At the DFT-PBEsol level, BeMg2Se2Te [P3m1] shows an atomic volume of 24.9 Å3/atom. At the DFT-r2SCAN level, strontium molybdate(IV) [Imma, #74] (-0.75% [001] uniaxial strain) shows an atomic volume of 12.5 Å3/atom. According to DFT (LDA), Co2 Fe1 N1 Pt1 [P4/mmm, #123] ((001) in-plane biaxial strain of -2%) has an electronic density of states near the Fermi level (within about 0.2 eV) of 0.988 states/eV per atom, a spin polarisation in the vicinity of the Fermi level of -37.17 %, a maximum spin magnetic moment on a single atom of 2.374 μ_B, a strain energy per atom of 15.35 meV atom⁻¹ and a mean in-plane normal stress in the tension-positive convention of -12.08 GPa. According to optB88-vdW, Fe1 Ru1 Ta1 Tl1 [F-43m, #216] has an atomic volume of 15.8 Å3/atom. According to vdW-DF-cx, HgZnSn2Sb4 [Ama2] (remark: doubtful: it includes the strain energy of another functional's geometry) has an energy per atom referenced to the I-4 atomic arrangement of 21.68 meV atom⁻¹. At the DFT-r2SCAN level, Sc6CoNi [Pmmm] shows a net magnetization of 0.56 μB/atom. At the rev-vdW-DF2 level, a free-standing 2D crystal of Cd2 Se1 Te1 shows a work function φ of 5.12 eV. At the DFT-HSE06 level, O3 Si1 Sn1 [Cmcm, #63] shows a calculated min. direct gap of 0.540 eV. At the DFT-HSE06 level, BeMg6Te7 [R3] shows an atomic volume of 31.8 Å3/atom. At the vdW-DF2 level, Mg4 Te5 Zn1 [R3m, #160] shows an atomic volume of 35.8 Å3/atom. At the SevenNet-0 (machine-learned potential) level, Cs3SeO4F [I4/mcm] shows a VRH shear modulus G of 9.66 GPa, a Hill Young's modulus EH of 24.92 GPa, an elastic stiffness coefficient c11 of 28.87 GPa, an elastic stiffness coefficient c12 of 12.23 GPa, an elastic stiffness coefficient c13 of 15.94 GPa and an elastic stiffness coefficient c33 of 33.89 GPa. According to DFT-PBEsol, Cu3 Ti2 [I4/mmm, #139] (shear strain of +0.75% between the [001] and [100] directions) has an electronic density of states near the Fermi level (within about 0.2 eV) of 0.918 states/eV per atom, a spin polarisation in the vicinity of the Fermi level of -3.77 %, a maximum spin magnetic moment on a single atom of 0.262 μ_B, a strain energy per atom of 0.183 meV atom⁻¹ and a shear stress τ of 0.578 GPa. At the MACE-MPA-0 (machine-learned potential) level, DyCuNiGe2 [I-4m2] shows an atomic volume of 16.5 Å3/atom. According to DFT-r2SCAN, S1 Se1 Sn3 Te1 [Cm, #8] (constrained to the Ge3SSeTe lattice) (remark: doubtful: it relaxed to a cell whose proportions differ from the given one's by over 8%) has a calculated Eg of 0.00 eV. At the DFT-HSE06 level, B1 Li1 Se2 [I-42d, #122] (-1% [001] uniaxial strain) shows a lattice parameter along the a axis of 5.670 Å, a lattice parameter c of 8.717 Å, a ρ of 4.165 g/cm^3, an average nearest-neighbor distance of 2.184 Å, a shortest bond length from Li to its first coordination sphere of 2.537 Å and a longest Li bond length in the first coordination shell of 2.537 Å. According to DFT (LDA), Sr2Ta2O7 [Cmc21] (remark: doubtful) has a hole eff. mass (directional harmonic avg.) of 2.133 m₀. At the PET-MAD-S 1.6 (machine-learned potential) level, In4AlP4Sb [Imm2] (-3% biaxial strain in the (001) plane) shows an atomic volume of 25.5 Å3/atom. As measured, unstrained Zr2Si (I4/mcm) has a volume of 19.29 Å³/atom (diffraction). At the PET-MAD-S 1.6 (machine-learned potential) level, dizirconium silicide [Pnma, #62] ((001) in-plane biaxial strain of +1.2%) shows an atomic volume of 20.2 Å3/atom. According to DFT-HSE06, Pb4CdTe5 [P-6m2] (remark: doubtful: it includes the strain energy of another functional's geometry) has a heat of formation of -0.35 eV per atom. At the DFT-HSE06 level, Cu5Ge [R32] shows an atomic volume of 12.4 Å3/atom. At the mTASK level, Al8 P5 Sb3 [Amm2, #38] shows a hole eff. mass (directional harmonic avg.) of 0.376 m₀. According to DFT-HSE06, S2 Se1 Te2 Zn5 [Cm, #8] has a calculated min. direct gap of 2.002 eV. According to GAM, HfSiO4 [I41/amd] (+0.5% uniaxial strain along [001]) (remark: doubtful) has a conduction-band effective mass of 3.53 m₀. According to optPBE-vdW, Co1 Ni1 Ru2 Si4 Sr4 [C2, #5] has an electronic density of states near the Fermi level (within about 0.4 eV) of 0.657 states/eV per atom. According to DFT-PBEsol, TaRu3 [Pm-3m] (on the lattice of VRu3) has an electronic density of states near the Fermi level (within about 0.2 eV) of 0.972 states/eV per atom, an average band velocity magnitude at EF of 5.452 10⁵ m/s, a VRH shear modulus G of 182.9 GPa, a Hill Young's modulus EH of 479.1 GPa, an elastic stiffness coefficient c11 of 574.9 GPa and an elastic stiffness coefficient c12 of 342.8 GPa. According to TPSSh, Au2 Hg1 Se1 Si1 Te3 [P1, #1] (remark: doubtful) has a calculated Eg of 0.63 eV. According to DFT-HSE06, Co4 Ni1 Si9 W1 [R3m, #160] (uniaxial [1-100] strain of -3.6%, laterally clamped) has an electronic density of states near the Fermi level (within about 0.4 eV) of 0.252 states/eV per atom. At the BEEF-vdW level, As2 Ta1 W1 [Imm2, #44] shows a calculated Eg of 0.00 eV. According to WC, Ca1 O3 Zn2 [I-4m2, #119] has a conduction-band effective mass of 0.26 m₀. According to DFT-PBEsol, AgGaSe2O8 [C2/m] (+3.6% uniaxial strain along [001]) has a conduction-band effective mass of 0.42 m₀. At the DFT (LDA) level, rhombohedral Gd6UO12 shows a net magnetization of 2.21 μB/atom. According to rev-vdW-DF2, HfVSn2S8 [P3m1] (+1% biaxial strain in the (0001) plane, other dimensions held) has an electronic density of states near the Fermi level (within about 0.4 eV) of 0.264 states/eV per atom, a spin polarisation in the vicinity of the Fermi level of 77.75 %, a maximum spin magnetic moment on a single atom of 1.207 μ_B, a strain energy per atom of 1.960 meV atom⁻¹ and a mean in-plane normal stress in the tension-positive convention of 1.485 GPa.